Computed values

GeSn4S2Te3 in I4mm by WC -> V/N 28.0 Å³/atom
Rb<sub>2</sub>NiTe<sub>2</sub> in Immm, under uniaxial strain of -2% in the [010] direction by PBE0 -> calculated E<sub>g</sub> 1.86 eV
ScInGaAlO<sub>6</sub> in R3, +3% equibiaxial strain in (0001) by PBEsol -> V/N 11.0 Å³/atom
TiTaNbSi<sub>6</sub> in P2 by SevenNet-l3i5 (machine-learned potential) -> Hill-averaged shear modulus G<sub>H</sub> 70.91 GPa, Hill Young's modulus E<sub>H</sub> 186.7 GPa, Voigt-Reuss-Hill Poisson ratio ν<sub>VRH</sub> 0.317, isotropic aggregate V<sub>P</sub> 6.526 km/s, shear sound speed (polycrystalline) 3.380 km/s, θ<sub>D</sub> from the mean sound velocity 461.2 K
Al<sub>3</sub>P<sub>2</sub>As in Imm2 by PBE+D3(BJ) (remark: doubtful) -> effective mass of electrons 0.32 mₑ
layered hexagonal ScN by mBJ -> calculated E<sub>g</sub> 1.46 eV [experiment: ScN (Fm-3m): band gap = 0.9 eV]
LaAlInN<sub>3</sub> in P3m1 by PET-MAD-S 1.6 (machine-learned potential) (remark: without LO-TO splitting) -> highest Γ-point phonon frequency 602 1/cm
CdPbSSe in R3m, +0.5% equibiaxial strain in (11-20) by PBE0@PBE -> calculated minimum vertical band gap 1.932 eV
ordered In<sub>0.5</sub>Ga<sub>0.5</sub>S in P-6m2 by PBE+D3(BJ) -> C<sub>13</sub> 11.87 GPa, C<sub>33</sub> 38.17 GPa, C<sub>44</sub> 11.10 GPa, Voigt-Reuss-Hill Poisson ratio ν<sub>VRH</sub> 0.252
NbMoNi4Al2 in P4/mmm by LAK -> electronic DOS in a window of about ±0.2 eV centered on the Fermi energy 0.505 states/eV per atom
FeCo<sub>3</sub> in P4/mmm, +2% equibiaxial strain in (100) by MEAM (force field) -> V/N 11.6 Å³/atom
MgS in R3m by PBEsol -> V/N 23.1 Å³/atom [experiment: MgS (Fm-3m): volume = 17.61 Å³/atom (diffraction)]
MgZn<sub>2</sub>O<sub>3</sub> in Cmc2<sub>1</sub>, +1.5% equibiaxial strain in (001) by PBEsol -> distance from Zn to its farthest first-shell neighbor 1.996 Å, strain along the (001) plane normal -1.687 %
A15 V3Ga in Pm-3n, +0.75% uniaxial strain along [001] by PBE -> V/N 13.7 Å³/atom
Au2InGaO4 in C2/m by r²SCAN -> V/N 13.3 Å³/atom
In2Al5N7 in I-4m2 by PET-OMat-S (machine-learned potential) (remark: without LO-TO splitting) -> highest Γ-point phonon frequency 766 1/cm
ZrSi<sub>2</sub>N<sub>4</sub> in Pm, under uniaxial strain of -2.4% in the [010] direction by PBE -> energy difference ΔE with respect to the unstrained lattice 7.330 meV atom⁻¹, uniaxial normal stress (compression negative) -8.041 GPa
FeAlO<sub>3</sub> in R32, pressurized to 6 GPa by rigid-ion Morse (force field) (remark: without LO-TO splitting) -> highest Γ-point phonon frequency 915 1/cm
MoTi<sub>3</sub>Ge<sub>4</sub> in R3, fixed MoMn<sub>3</sub>Ge<sub>4</sub> cell by PBE -> calculated E<sub>g</sub> 0.00 eV
RbAgO in P4/nmm by revPBE+D3(BJ) -> calculated minimum vertical band gap 0.608 eV
Sb4Se3Te3 in C2/m, at 3 GPa by LDA -> calculated E<sub>g</sub> 0.00 eV [experiment: Sb2Se1.5Te1.5 (alloy) at ambient pressure: optical gap = 0.09 eV (optical properties)]
InNa<sub>3</sub>O<sub>2</sub> in Pmmm by MACE-MPA-0 (machine-learned potential) -> E<sub>form</sub> -1.04 eV atom⁻¹
antifluorite Li<sub>2</sub>S in Fm-3m, +2.4% equibiaxial strain in (110) by SevenNet-l3i5 (machine-learned potential) -> V/N 16.2 Å³/atom [experiment: unstrained Li2S (Fm-3m): volume = 15.62 Å³/atom (diffraction)]
SrFePt in Imma, under uniaxial strain of -2.4% in the [100] direction by PBEsol -> lattice constant a 5.019 Å, lattice parameter b 5.700 Å, lattice parameter c 7.724 Å, calculated density 10.18 g/cc, average distance from each atom to its closest neighbor 2.753 Å, minimum distance from Sr to its nearest neighbors 3.041 Å
ordered In<sub>0.5</sub>Al<sub>0.5</sub>N in P3m1, -1% equibiaxial strain in (0001) by PBE+D3 -> calculated E<sub>g</sub> 0.87 eV [experiment: In0.5Al0.5N (alloy, wurtzite, P63mc): optical gap = 2.56 eV (film, sputtered on sapphire, degenerate n-type 10^20-10^21 cm-3, Burstein-Moss shifted)]
GeSb<sub>2</sub>Te<sub>4</sub> in R3m by LDA -> E<sub>form</sub> -0.10 eV atom⁻¹ [experiment: GeSb2Te4 (phase not stated): formation enthalpy = -92 kJ/mol, or -0.136 eV/atom]
TiBiFe2O6 in R3 by SevenNet-0 (machine-learned potential) (remark: not the ground state) -> Hill-averaged shear modulus G<sub>H</sub> 37.80 GPa, Hill Young's modulus E<sub>H</sub> 101.9 GPa, C<sub>11</sub> 198.5 GPa, C<sub>12</sub> 106.5 GPa, C<sub>13</sub> 73.66 GPa, C<sub>33</sub> 133.7 GPa
SrPb<sub>2</sub>V<sub>6</sub>O<sub>18</sub> in R3m by PBE+U -> E<sub>form</sub> -2.33 eV atom⁻¹
Au<sub>2</sub>CuSn<sub>3</sub> in R-3c, pressurized to 4.5 GPa by WC (remark: doubtful: the average over energy may be far from the value at the Fermi level itself, and can even change the other way) -> electronic DOS in a window of about ±0.4 eV centered on the Fermi energy 0.333 states/eV per atom
sulvanite-type Cu<sub>3</sub>TaS<sub>4</sub> by MACE-MPA-0 (machine-learned potential) -> V/N 21.4 Å³/atom
LiMgPdCd in F-43m by PET-OMat-S (machine-learned potential) -> V/N 17.3 Å³/atom
WHfV2O8 in Cmmm, spins alternating (001) planes by LDA -> electronic DOS in a window of about ±0.4 eV centered on the Fermi energy 0.665 states/eV per atom, largest single-site spin moment (m<sub>max</sub>) 1.009 μ_B, energy relative to the ferromagnetically initialized configuration 50.45 meV per V atom